formula  space group  case  functional  remark  result  experiment
PbGa2ZnN4  Pmm2  -  DFT (PBEsol)  -  bulk modulus 150 GPa  -
Co3HfB  Pm-3m  -  r2SCAN+SOC  doubtful: the average over energy may be far from the value at the Fermi level itself, and can even change the other way  density of states within about 0.2 eV of the Fermi level 0.330 states/eV per atom  -
Ga2BP3  Cmc21  +1.5% uniaxial strain along [010]  DFT (PBEsol)  -  lowest optical phonon at the zone centre (negative if imaginary) 93.83 cm⁻¹  -
PtPd2V  P4/mmm  -2.4% biaxial strain in the (100) plane, other dimensions held  HSE06 hybrid DFT  -  lowest optical phonon at the zone centre (negative if imaginary) 132.4 cm⁻¹  -
Pb2MgSe3  P-3m1  +2.4% biaxial strain in the (0001) plane  DFT-LDA  doubtful: the gap is so narrow that the bands may be inverted  hole mass (harmonic mean over directions) 0.141 m_e  -
AlSBr  Pmn21  -  MACE-MPA-0+D3(BJ) (machine-learned potential)  without LO-TO splitting  highest zone-center phonon 465 cm-1  -
AgCu8  I4/mmm  -  r2SCAN meta-GGA  -  lowest optical phonon at the zone centre (negative if imaginary) 118.8 cm⁻¹  -
ordered ZnS0.8Te0.2  R3m  -  HSE06 hybrid DFT  -  formation energy -0.9 eV/atom  -
RuTi2  Cmcm  -  HSE06 hybrid DFT  doubtful: it includes the strain energy of another functional's geometry  energy relative to the P4/mmm structure -25.64 meV/atom  -
B6N5As  Pmm2  -  GFN1-xTB (tight binding)  -  volume 7 Å³/atom  -
LaNa3O3  Pm-3m  -  OFR2  -  volume 16 Å³/atom  -
PtTi4  R-3m  -  HSE06 hybrid DFT  -  calculated band gap 0.0 eV  -
ordered Cd0.5Zn0.5Se  P-4m2  +2% biaxial strain in the (001) plane  HSE06 hybrid DFT  -  calculated band gap 1.8 eV  unstrained Cd0.5Zn0.5Se (alloy, F-43m): band gap = 2.1 eV (experimental value quoted from Adachi's 2009 compilation)
BeCd2Mg2Se5  Imm2  -  r2SCAN meta-GGA  -  density 4.466 g/cm³; mean distance to the nearest neighbour 2.458 Å; lattice constant a 4.110 Å; lattice constant b 20.93 Å; lattice constant c 5.856 Å; mean distance from the Be site to its 4 nearest neighbours 2.316 Å  -
MgZr3  I4/mmm  +0.75% biaxial strain in the (001) plane  DFT (PBEsol)  doubtful: the average over energy may be far from the value at the Fermi level itself, and can even change the other way  density of states within about 0.2 eV of the Fermi level 0.786 states/eV per atom  -
Al3CuTi2  Pm  -  DFT-LDA  -  density of states within about 0.2 eV of the Fermi level 0.537 states/eV per atom  -
cubic SrF2  Fm-3m  started as Pnma  PET-OMAD-S (machine-learned potential)  doubtful: a label or description may not fit the structure that was computed  energy relative to the fluorite structure 0.280 meV/atom  -
CuHg  P-6m2  -  HSE06 hybrid DFT  -  calculated band gap 0.0 eV  -
Al3AsSb2  P63mc  -  DFT (PBEsol)  -  formation energy -0.2 eV/atom  -
Au2MoTa  Pmmm  -  HSE06 hybrid DFT  -  density of states within about 0.2 eV of the Fermi level 0.658 states/eV per atom; mean Fermi velocity 5.236 10⁵ m/s  -
ordered MnCd0.5Zn0.5O2  I-42m  -  r2SCAN meta-GGA  not the ground state  elastic constant C13 117.7 GPa; elastic constant C33 131.2 GPa; elastic constant C44 37.14 GPa; largest spin moment on one atom 4.191 μB; Poisson's ratio (Hill average) 0.414; longitudinal speed of sound in a polycrystal 5.397 km/s  -
cubic FeSrO3  -  +1.5% biaxial strain in the (110) plane  rVV10  -  volume 12 Å³/atom  -
RuCs2BrCl5  I4mm  -  r2SCAN meta-GGA  doubtful: the run may have ended in a false, metastable or unconverged electronic or spin state  formation energy -1.5 eV/atom  -
LiI  P-3m1  +1% uniaxial strain along [1-100]  vdW-DF2  -  calculated smallest direct gap 3.834 eV  unstrained LiI (Fm-3m): band gap = 5.9 eV
InZnTiHf  P4mm  -  DFT-LDA  -  formation energy -0.2 eV/atom  -
PtTeBr2  P21/m  on the lattice of PtTeCl2  DSH  -  calculated band gap 1.6 eV  -
HgPb4S2Se3  R3m  -  vdW-DF2  doubtful: the gap is so narrow that the bands may be inverted  electron effective mass 0.13 m_e  -
chalcopyrite AgAlSe2  I-42d  -  PET-OMAD-S (machine-learned potential)  -  shear modulus (Hill average) 13.11 GPa; Young's modulus (Hill average) 36.63 GPa; elastic constant C11 74.80 GPa; elastic constant C12 54.95 GPa; elastic constant C13 51.34 GPa; elastic constant C33 69.15 GPa  -
LaBa2AsO6  C2/m  -  SG4  doubtful  electron effective mass 0.58 m_e  -
LuInB2O6  R-3  on the lattice of LuGaB2O6  HSE06 hybrid DFT  -  calculated band gap 6.6 eV  -
Mo4CoNb3  P4/mmm  -  r2SCAN meta-GGA  -  density of states within about 0.2 eV of the Fermi level 0.588 states/eV per atom; spin polarisation near the Fermi level 13.14 %; largest spin moment on one atom 1.831 μB  -
KAgZn3S2O2  Cm  -  r2SCAN meta-GGA  -  volume 17 Å³/atom  -